DFT results

| Crystal | Symmetry | Case | Functional | Remark | Highest optical phonon frequency at Γ [1/cm] | experimental value |
|---|---|---|---|---|---|---|
| VO2 | Fm-3m | - | PET-OMat-S (machine-learned potential) | without LO-TO splitting | 542 | VO2 (low-temperature phase, P21/c): highest zone-centre phonon 710 cm⁻¹ (infrared-active, E perpendicular to a_m, infrared spectroscopy) |
| InSbS4 | P2/m | - | rVV10 | without LO-TO splitting | 309 | - |
| rocksalt YN | - | - | DFT (PBEsol) | without LO-TO splitting | 183 | - |
| TiPt2Se4Te2 | P-3m1 | +2% uniaxial strain along [11-20] | r2SCAN+D3(BJ) | without LO-TO splitting | 272 | - |
| cuprite Cu2O | - | +3% shear strain between [110] and [001] | HSE06 hybrid DFT | without LO-TO splitting | 630 | unstrained Cu2O (Pn-3m): highest zone-centre phonon 79 meV, or 637 cm⁻¹ (Γ4- (Γ15-) mode) |
| Au4AgSn3 | Pmm2 | -1% uniaxial strain along [001] | PET-OMat-S (machine-learned potential) | without LO-TO splitting | 165 | - |
| Ti2CoSi | F-43m | - | SevenNet-l3i5 (machine-learned potential) | without LO-TO splitting | 347 | - |
| MnSnAl | P42/mmc | - | r2SCAN meta-GGA | doubtful; without LO-TO splitting | 306 | - |
| VMo2W3 | P4/mmm | on the lattice of VNb2W3 | MACE-MPA-0 (machine-learned potential) | without LO-TO splitting | 257 | - |
| NaTaN2 | R-3m | - | DFT (PBEsol) | without LO-TO splitting | 664 | - |
| K2S | Pnma | - | r2SCAN meta-GGA | without LO-TO splitting | 211 | - |
| Fr2WOCl5 | I4mm | - | DFT (PBEsol) | without LO-TO splitting | 949 | - |
| Ca3Ga3Ge2SbO14 | P321 | on the lattice of Sr3Ga3Ge2SbO14 | r2SCAN meta-GGA | without LO-TO splitting | 801 | - |
| antiperovskite Sr3SnO | Pm-3m | - | HSE06 hybrid DFT | without LO-TO splitting | 244 | - |
| L12 TiIr3 | Pm-3m | at 2 GPa | PET-OMAD-S (machine-learned potential) | without LO-TO splitting | 213 | - |
| In5AlSb6 | P-4m2 | - | r2SCAN meta-GGA | without LO-TO splitting | 305 | - |
| Sr3La4O9 | R32 | - | DFT (PBEsol) | without LO-TO splitting | 589 | - |
| ZrSe2 | P21/m | - | DFT (PBEsol) | without LO-TO splitting | 238 | - |
| PdNi2Al | P4/mmm | -1.5% uniaxial strain along [001], other dimensions held | r2SCAN meta-GGA | without LO-TO splitting | 315 | - |
| Li3Lu2ScPt3Si3 | Imm2 | - | r2SCAN meta-GGA | without LO-TO splitting | 405 | - |
| Ag3NbS2TeSe | Cm | +2% biaxial strain in the (001) plane, other dimensions held | r2SCAN meta-GGA | without LO-TO splitting | 394 | - |
| CsBrF2 | Pnnm | at 8 GPa | r2SCAN+D4 | without LO-TO splitting | 456 | - |
| TiZrSn2As2 | P4mm | - | DFT (PBEsol) | without LO-TO splitting | 240 | - |
| MgSiO3 post-perovskite | - | +2% uniaxial strain along [010] | r2SCAN+D4 | without LO-TO splitting | 834 | unstrained MgSiO3 (R-3): highest zone-centre phonon 802 cm⁻¹ (powder, 293 K, Raman spectroscopy) |